First-principles data

| crystal | space group | system | functional | remark | result | measured |
|---|---|---|---|---|---|---|
| BaAu2GaGe | I-4m2 | -1.5% biaxial strain in the (110) plane | DFT-HSE06 | - | lowest optical-branch frequency at the BZ center (negative for an imaginary mode) 54.29 1/cm | - |
| AlBNP | Pmc21 | - | DFT-r2SCAN | - | volume 10.7 Å3/atom | - |
| BaBeGeO4 | Cm | - | r2SCAN+D3(BJ)-ATM | doubtful: it includes the strain energy of another functional's geometry | ΔEf -2.65 eV/atom | - |
| ordered WOI1.5Br2.5 | P1 | - | DFT-r2SCAN | - | me* 0.60 m_e | - |
| Au2Pt3Rh3Zn4 | I4/mmm | - | HISS | - | D(E) averaged from about 0.4 eV below to about 0.4 eV above EF 0.396 states/eV per atom; formation energy referenced to the P4/mmm phases of Pt3AuZn2 and Rh3AuZn2 -14.96 meV atom⁻¹ | - |
| Li2MgSe4Si | I-4 | - | MS2 | - | theoretical minimum direct band gap 3.465 eV | - |
| O4PtRu | Cmmm | at 4 GPa | PBEsol+DMFT | - | largest lasting magnetic moment of any d shell in the paramagnetic regime 1.253 Bohr magnetons; max. instantaneous d moment 1.836 Bohr magnetons | - |
| CaGaLuSi | Amm2 | - | optB86b-vdW | - | volume 22.4 Å3/atom | - |
| BaPPt | P-6m2 | - | DFT-r2SCAN | - | ab-plane electron-phonon resistivity at 300 K 31.01 μΩ-cm; ρph(300 K) along c 739.6 μΩ-cm; electron-phonon interaction constant lambda 0.784; electron MFP at 300 K 3.776 nm | - |
| BiBr6Rh | C2 | - | PET-MAD-S 1.6+D3(BJ) (machine-learned potential) | - | modulus of rigidity (Hill average) 7.70 GPa; Young's modulus E in the Hill approximation 19.70 GPa; ν_VRH 0.280 | - |
| 2H-CdI2 | P-3m1 | - | DFT (LDA) | - | theoretical electronic band gap 2.11 eV | band gap 3.48 eV (an indirect gap, at 77 K, by optical absorption, on a single crystal) |
| MgPt4PdSb | P4/mmm | - | DFT-PBEsol | - | ΔEf -0.47 eV/atom | - |
| InGaAl2Sb2As2 | Cm | - | PET-OMat-S (machine-learned potential) | - | volume 28.3 Å3/atom | - |
| CoNa2O2 | R-3m | - | PBEsol+SOC | - | D(E) averaged from about 0.2 eV below to about 0.2 eV above EF 0.917 states/eV per atom; highest spin moment of any atom 2.726 Bohr magnetons; largest orbital moment magnitude on any atom 0.164 Bohr magnetons | - |
| AlBaCuSi2 | I-4m2 | -0.8% uniaxial strain along [001] | DFT-PBEsol | - | D(E) averaged from about 0.2 eV below to about 0.2 eV above EF 0.220 states/eV per atom; energy difference ΔE with respect to the unstrained lattice 0.323 meV atom⁻¹; uniaxial stress σ (positive in tension) -0.827 GPa | - |
| delta-Pd2Al3 | P-3m1 | - | SG4 | - | volume 15.8 Å3/atom | - |
| Ag2CdGeSe3Te | Cm | +1.6% biaxial strain in the (010) plane | DFT-PBEsol | without LO-TO splitting | ω_max(Γ) 250 1/cm | - |
| AuPbAs | P3m1 | - | PET-OMAD-S (machine-learned potential) | - | ΔEf -0.01 eV/atom | - |
| Ba2O4Sn | P21/m | at 4 GPa | DFT-PBEsol | - | volume 18.1 Å3/atom | Ba2O4Sn (I4/mmm) at ambient pressure: volume 16.17 Å³/atom (diffraction) |
| OPt4S2SeTe4 | Cm | - | DFT-HSE06 | doubtful: it includes the strain energy of another functional's geometry | formation energy referenced to the P3m1 phases of Pt2SSeTe2 and Pt2SOTe2 10.81 meV atom⁻¹ | - |
| In2Rh3Ti | P4/mmm | - | DFT-r2SCAN | - | D(E) averaged from about 0.2 eV below to about 0.2 eV above EF 0.439 states/eV per atom; Drude ħω_p (rms average over x, y and z) 3.790 eV; intraband plasma energy for polarisation parallel to the basal plane 2.929 eV; Drude plasma frequency for light polarized along c 5.093 eV; (ρλ)_avg over directions 17.20 10⁻¹⁶ Ω m²; in-plane ρ0 × λ (⊥ c) 26.06 10⁻¹⁶ Ω m² | - |
| AgLu3O6 | P-1 | - | r2SCAN+rVV10 | - | me* 1.32 m_e | - |
| cubic CaGeO3 perovskite | Pm-3m | - | DFT-r2SCAN | doubtful: two programs disagree under PBEsol | εs 38.2 | CaGeO3 (perovskite, Pnma): static permittivity 25 (approximate, decompressed high-pressure phase, infrared reflectivity) |
| CaS3 | Aea2 | - | DFT-r2SCAN | - | volume 22.4 Å3/atom | - |
| Ta3Mo | Immm | - | PET-OMAD-S (machine-learned potential) | - | volume 17.0 Å3/atom | - |
| YCuGa5 | P4/mmm | - | DFT-PBEsol | - | ΔEf -0.36 eV/atom | - |
| ordered Ba2Sb0.5As0.5 | P4/mmm | - | DFT-r2SCAN | - | volume 43.3 Å3/atom | - |
| Y2NiIn | P4/mmm | - | MACE-MPA-0 (machine-learned potential) | - | lowest optical-branch frequency at the BZ center (negative for an imaginary mode) 80.11 1/cm | - |
| Lu3ScZr2 | P-62m | - | DFT-r2SCAN | without LO-TO splitting | ω_max(Γ) 179 1/cm | - |
| O3TiZn | Cmc21 | - | DFT-PBEsol | - | εs 118.7 | O3TiZn (ilmenite, R-3): static permittivity 19 (ceramic, microwave, 10 GHz) |
| WSiC2 | P63mc | - | DFT-r2SCAN | - | ΔEf 0.24 eV/atom | - |
| C2SiTi | P63mc | - | DFT-PBEsol | doubtful | εs 24.4 | - |